{"compound": "Li2CoIn", "space_group": "F-43m", "system": "no spin", "method": "r2SCAN", "volume per atom [Å³ per atom]": 14}
{"compound": "cubic Ir4BeAl3", "space_group": "Im-3m", "method": "PBEsol", "volume per atom [Å³ per atom]": 13}
{"compound": "hexagonal Ca3SbN", "space_group": "P63/mmc", "method": "HSE06", "volume per atom [Å³ per atom]": 23, "lab value": "Ca3SbN (Pm-3m): volume 22.87 Å³/atom (diffraction)"}
{"compound": "NaLi2GaF6", "space_group": "R3", "method": "r2SCAN", "volume per atom [Å³ per atom]": 10}